Computed values

[r2SCAN meta-GGA] FeRh2Sn (space group I4/mmm) (remark: not the ground state): net spin moment = 0.0 Bohr magnetons per atom [experiment: saturation moment per atom = 0.925 μB]
[BLYP+SOC] CrTiSi3C5 (space group P3m1, no. 156): net spin moment = 0.2 Bohr magnetons per atom